When zinc-blende AlP is calculated with GFN1-xTB (tight binding) (remark: without LO-TO splitting), the top zone-centre optical mode is 369 1/cm. Measurements on it find a zone-centre TO phonon of 439.4 cm⁻¹ (zincblende, single crystal).
We ran PBE on Al₂NP in P4̄m2 (+0.8% isotropic strain within the (110) plane) (remark: without LO-TO splitting) and found that its top zone-centre optical mode is 500 1/cm.
We ran PBE on B2 ScRu (at 8 gigapascals) (remark: without LO-TO splitting) and found that its top zone-centre optical mode is 228 1/cm.
When Cd₃Hg₃P₄ in P4̄2m is calculated with PET-OMat-S (machine-learned potential) (remark: without LO-TO splitting), the top zone-centre optical mode is 235 1/cm.
We ran PBE on NaBiO₂ in C2/m (remark: without LO-TO splitting) and found that its top zone-centre optical mode is 495 1/cm.
We ran PBE on rock-salt GaN (remark: without LO-TO splitting) and found that its top zone-centre optical mode is 210 1/cm. Experimentally, GaN (F-43m) has a highest zone-centre phonon of 552 cm⁻¹.
When Cd3SSeTe in P3m1 is calculated with PW91 (remark: without LO-TO splitting), the top zone-centre optical mode is 259 1/cm.
When Mg3PSb in P3m1 (at 2 GPa) is calculated with PBEsol (remark: without LO-TO splitting), the top zone-centre optical mode is 314 1/cm.
We ran PBE on rock-salt TiC in Fm-3m (remark: without LO-TO splitting) and found that its top zone-centre optical mode is 514 1/cm.
We ran MACE-MPA-0 (machine-learned potential) on CuCdZn₂O₄ in Pm (remark: without LO-TO splitting) and found that its top zone-centre optical mode is 484 1/cm.
We ran PET-MAD-S 1.6 (machine-learned potential) on Ti2AuCuSi4 in P-4m2 (remark: without LO-TO splitting) and found that its top zone-centre optical mode is 341 1/cm.
We ran PW91 on InGaPSb in Pmm2 (-2.4% isotropic strain within the (001) plane) (remark: without LO-TO splitting) and found that its top zone-centre optical mode is 304 1/cm.
We ran PBE on delta-WN in P-6m2 (+1.6% uniaxial strain along [1-100]) (remark: without LO-TO splitting) and found that its top zone-centre optical mode is 461 1/cm.
When ReCuPt₄Ga₂ in R3̄m is calculated with PET-OMat-S (machine-learned potential) (remark: without LO-TO splitting), the top zone-centre optical mode is 228 1/cm.
We ran PET-OMAD-S (machine-learned potential) on cubic Laves phase LaNi₂ (remark: without LO-TO splitting) and found that its top zone-centre optical mode is 232 1/cm.
When α-MgH₂ is calculated with PBEsol (remark: without LO-TO splitting), the top zone-centre optical mode is 1485 1/cm.
We ran rigid-ion Morse (force field) on rutile TiO₂ in P4₂/mnm ([110]–[001] shear strain: +5.4%) (remark: without LO-TO splitting) and found that its top zone-centre optical mode is 888 1/cm. In experiments on unstrained TiO2 (rutile, P42/mnm), the highest zone-centre phonon is 826 cm⁻¹ (B2g, highest Raman-active mode).
When NaLiS in P6₃/mmc is calculated with PBEsol (remark: without LO-TO splitting), the top zone-centre optical mode is 444 1/cm.
When 3C-SiC in F4̄3m is calculated with EDIP (force field) (remark: without LO-TO splitting), the top zone-centre optical mode is 1094 1/cm. In experiments on it, the highest zone-centre phonon is 797.5 cm⁻¹ (3C (zinc blende), 292 K, FTIR reflectance).
When Ga₂SeS in P6̄m2 (-1.5% isotropic strain within the (0001) plane) is calculated with PET-OMat-S+D3(BJ) (machine-learned potential) (remark: without LO-TO splitting), the top zone-centre optical mode is 349 1/cm. In the lab, unstrained GaSe0.5S0.5 (alloy, layered hexagonal, P63/mmc) shows a highest zone-centre phonon of 340 cm⁻¹ (Raman spectroscopy).
We ran SevenNet-l3i5 (machine-learned potential) on Ba2TiTaO6 in P4/mmm (remark: without LO-TO splitting) and found that its top zone-centre optical mode is 552 1/cm.
When Pt₂SiGe in Pmc2₁ is calculated with SevenNet-0 (machine-learned potential) (remark: without LO-TO splitting), the top zone-centre optical mode is 366 1/cm.
We ran PBE+D3(BJ) on SbAlSe₂Te in R3m (cell parameters taken from SbScSe₂Te) (remark: without LO-TO splitting) and found that its top zone-centre optical mode is 298 1/cm.
We ran PET-OMat-S (machine-learned potential) on L12 TiZn3 in Pm-3m (remark: without LO-TO splitting) and found that its top zone-centre optical mode is 251 1/cm.